Computed values

## AgZnBS3 (C2221)
r²SCANh results
volume: 17.2 Å³/atom

## TaNF (C2)
r2SCAN results
remark: the magnetic order is undecided
net moment: 0.00 μB/atom

## MnPdO₂ (C2/m)
r2SCAN results
largest atomic moment: 3.12 μB
magnetisation: 0.00 T
size of the spin polarisation at Fermi level: 0.0 %
lead of parallel spins over the best other order: -27 meV per magnetic atom

## CrVTeBr₃ (Ima2)
r²SCAN+U+rVV10 results
energy of formation: -0.78 eV/atom

## Cs₂(O₂)(OH)·H₂O (P1)
r2SCAN results
volume: 16.9 Å³/atom

## Y₃Au₂ (R-3)
r2SCAN results
net moment: 0.00 μB/atom

## NaFe(SeO₄)₂ (C2/m)
r2SCAN results
volume: 13.3 Å³/atom
measured: volume 13.34 Å³/atom (diffraction)

## CaMg₄ZnP₄ (P3m1)
an optimally tuned hybrid with spin-orbit coupling results
calculated band gap: 2.19 eV

## manganese monogermanide (P6₃/mmc)
r2SCAN results
net moment: 1.53 μB/atom
measured: MnGe (B20, P213): saturation moment per atom 0.95 μB (in a saturating field, 5 K, approximate; field-induced technical saturation above about 13 T, helimagnet, magnetization curves)

## Li₃B₁₃N₁₄ (Pm)
r²SCANh results
volume: 9.1 Å³/atom

## ScOs₂ (Fd-3m), compare: structure
RPBE against the same structure results
energy in RPBE above the lower structure in its try's report: 69 meV per atom

## K₂BaSn₄ (I4₁md)
PBE results
energy of formation: -0.31 eV/atom

## MgMnSi (P4/nmm)
r2SCAN results
volume: 16.7 Å³/atom

## TaNb₂Os₄Ir (Pm)
r2SCAN results
net moment: 0.00 μB/atom

## Zr₂MnN (Cmcm)
r²SCAN+rVV10 results
density: 6.56 g/cm³
energy above competing phases: 86 meV/atom
cohesive energy: 6.08 eV/atom
states at Fermi level: 0.44 per eV per atom

## CdSeSO7 (P-1)
r2SCAN results
bulk modulus: 12 GPa